β-silicon nitride, +1% biaxial strain in the (0001) plane by GGA-PBE -> unit cell dimension a 7.737 Å, c lattice constant 2.914 Å, density 3.083 g/cm³, mean nearest-neighbour (NN) spacing 1.753 Å, shortest center-to-vertex distance in the Si coordination polyhedron 1.753 Å, longest Si–neighbour distance in the first coordination sphere 1.760 Å; vs expt.: unstrained Si3N4 (β, P63/m): a = 7.595 Å, density 3190 kg/m³ (theoretical pore-free density)
CdPbO2 (P4mm), at 3 GPa by GGA-PBEsol -> volume 16.1 Å^3/atom
PbSrHf2O6 (Pmm2), +2.25% shear strain between [010] and [100] by SevenNet-l3i5 (machine-learned potential) -> strain energy 1.717 meV/atom, stress in shear 1.698 GPa
MgBeZn2S4 (R3m), +2.4% uniaxial strain along [1-100] by HSE06 -> calculated Eg 3.89 eV
ordered Ba1.5Sr0.5SnO4 (Amm2) by MACE-MPA-0 (machine-learned potential) -> E_f -2.48 eV atom⁻¹
RhCo (R-3m) by GGA-PBE -> unit cell dimension a 2.641 Å, c lattice constant 12.72 Å, density 10.50 g/cm³, mean nearest-neighbour (NN) spacing 2.611 Å, shortest center-to-vertex distance in the Rh coordination polyhedron 2.611 Å, longest Rh–neighbour distance in the first coordination sphere 2.641 Å
Zr3Si3P8 (P-6), at 5 GPa by GGA-PBEsol -> dilatation ΔV/V -5.826 %
Ruddlesden-Popper Ba2RuO4, +1% uniaxial strain along [100] by GGA-PBEsol -> volume 14.9 Å^3/atom
CrVP2 (P-3m1) by GGA-PBEsol -> E_f -0.77 eV atom⁻¹
SC16 gallium arsenide, -1.5% biaxial strain in the (111) plane by Tersoff (force field) -> volume 20.3 Å^3/atom; vs expt.: unstrained GaAs (F-43m): volume 22.59 Å³/atom (diffraction)
Ti3C2 MXene (P6_3/mmc) by vdW-DF-C09 (remark: doubtful: it includes the strain energy of another functional's geometry) -> E_f -0.83 eV atom⁻¹
B27 iron monoboride, spins alternating (010) planes by PW91 (remark: doubtful: it includes the strain energy of another functional's geometry) -> E − EFM (reference started ferromagnetic) 55.70 meV per Fe atom
CdP2SnS6 (R-3), R-3 order with 0% unlike pairs by PET-OMat-S (machine-learned potential) (remark: doubtful: it includes the strain energy of another functional's geometry) -> E_f -0.36 eV atom⁻¹
MoSSe (P3m1) by PBE+D3(BJ) -> volume 18.4 Å^3/atom
Nb2Cr2CN (P4mm), -4.5% uniaxial strain along [100] by LDA -> volume 10.7 Å^3/atom
CdZnO2 (P3m1) by r²SCAN -> E_f -1.37 eV atom⁻¹
Th3Tl5 (Cmcm) by r2SCAN+SOC (remark: doubtful: it includes the strain energy of another functional's geometry) -> E_f -0.32 eV atom⁻¹
Li2TaOsO6 (R3), -2.4% biaxial strain in the (0001) plane by GGA-PBE -> lattice strain Δd/d0 of the (0001) planes 1.942 %
ScIn3O6 (R3), -1.5% biaxial strain in the (0001) plane by PET-OMat-S (machine-learned potential) -> strain energy 5.379 meV/atom, half-trace of the in-plane stress tensor (compression negative) -4.471 GPa
NbMoSSe3 (P3m1) by rVV10 -> volume 21.4 Å^3/atom
CaCdF4 (P4/mmm), on the lattice of CaMgF4 by GGA-PBE -> mean nearest-neighbour (NN) spacing 2.276 Å, ⟨dNN⟩ (Cd site, 8-fold coordination) 2.285 Å
TaGeSi (I4mm), on the lattice of WGeSi by LDA -> DOS(EF) 0.259 states/eV per atom, mean magnitude of the group velocity on the Fermi surface 8.262 10⁵ m/s
Cd2HgS2Se (P3m1), at 1 GPa by AM05 -> volume 25.8 Å^3/atom
Ba2ZrTe4 (I4/mmm), -1.6% biaxial strain in the (001) plane by GGA-PBEsol -> strain energy 5.518 meV/atom, half-trace of the in-plane stress tensor (compression negative) -1.433 GPa